Calculated properties

Within PBEsol, Rh2Cu3 (space group I4/mmm) (8 GPa) (remark: without LO-TO splitting) is found to have a top optical phonon of 276 cm⁻¹.
Within HSE06, RePt5 (space group Cmmm) is found to have a volume of 15.0 Å³ per atom.
RbKAg2Se2 (space group P4mm) was studied in PET-MAD-S 1.6 (machine-learned potential), where its elastic constant C44 equals 11.54 GPa, its Poisson's ratio (Hill average) equals 0.291, its longitudinal speed of sound in a polycrystal equals 3.009 km/s, its transverse speed of sound in a polycrystal equals 1.634 km/s and its elastic Debye temperature equals 180.1 K.
Within PET-OMat-S (machine-learned potential), YLi4Ag (space group F-43m) (remark: without LO-TO splitting) is found to have a top optical phonon of 515 cm⁻¹.
BaLa (space group P-6m2) was studied in PET-OMat-S (machine-learned potential), where its volume equals 47.2 Å³ per atom.
Within r²SCAN+SOC, Heusler MnCo2Si (space group Fm-3m) is found to have a density of states within about 0.2 eV of the Fermi level of 0.279 states/eV per atom, a largest spin moment on one atom of 3.172 μB and a largest orbital moment on one atom, in size of 0.020 μB. Measurements on it find an ordered moment of 3.57 μB (Heusler, for Mn).
Ti3PtZn2 (space group P-3m1) was studied in r2SCAN, where its resistivity times mean free path, ρλ (along c) equals 11.09 10⁻¹⁶ Ω m².
Within DD-r²SCANH, rhombohedral tetraaluminium tricarbide (space group R-3m) (+1% (10-10) biaxial strain) is found to have a calculated band gap of 2.28 eV. Measurements on unstrained Al4C3 (R-3m) find a band gap of 3.0 eV (approximate value).
Within r2SCAN, Re6AlGe (space group Pm-3) is found to have a density of states within about 0.2 eV of the Fermi level of 0.764 states/eV per atom.
AuCu2Zn (space group Pmmm) was studied in optB88-vdW, where its mean Fermi velocity equals 10.06 10⁵ m/s.
Within SevenNet-l3i5 (machine-learned potential), NaK2OCl (space group P4/mbm) is found to have an energy of formation of -1.45 eV per atom.
Within B3LYP, Al3PAsSb (space group Cm) is found to have a calculated smallest direct gap of 2.179 eV.
Ag2BiAsO6 (space group C2) was studied in PBEsol, where its energy of formation equals -0.74 eV per atom.
InGa2N2As (space group P3m1) (+1.2% (10-10) biaxial strain) was studied in r²SCAN+SOC, where its calculated band gap equals 0.00 eV.
Sc2Co3Ga (space group R-3m) (2.5 GPa) was studied in HSE06, where its lowest optical phonon at the zone centre (negative if imaginary) equals 98.17 cm⁻¹.
Within HSE06, palladium is found to have a volume of 14.9 Å³ per atom. In experiments on it, the volume is 14.75 Å³/atom (diffraction).
Within SG4, TaNiCuSi2 (space group I-4m2) is found to have a volume of 12.9 Å³ per atom.
Within MACE-MPA-0 (machine-learned potential), ordered Sn0.8Ge0.2Te (space group R-3m) is found to have a volume of 31.5 Å³ per atom.
MgRh2AgB (space group P4/mmm) was studied in r2SCAN, where its resistivity from phonons at 300 K (in the basal plane) equals 50.82 μΩ cm, its resistivity from phonons at 300 K (along c) equals 38.76 μΩ cm, its electron-phonon coupling constant λ equals 0.253 and its electrons' mean free path at 300 K equals 12.62 nm.
ordered Hf0.25Ti0.75 (space group Cmcm) was studied in r2SCAN, where its density of states within about 0.2 eV of the Fermi level equals 0.929 states/eV per atom.
Within PET-OMAD-S (machine-learned potential), CaRh2B2 (space group Fddd) is found to have an energy of formation of -0.62 eV per atom.
Within r2SCAN, Pb2BiNbO6 (space group P4/mmm) (remark: without LO-TO splitting) is found to have a top optical phonon of 709 cm⁻¹.
Within r2SCAN, ordered In0.25Al0.75N (space group Amm2) (under uniaxial strain of -1.6% in the [100] direction) is found to have a volume of 11.5 Å³ per atom.
Within PET-MAD-S 1.6+D3(BJ) (machine-learned potential), ordered In0.5Ga1.5Te5 (space group Cm) (remark: doubtful) is found to have an energy of mixing from In2Te5 and Ga2Te5 in the Cc structure of 5.148 meV/atom.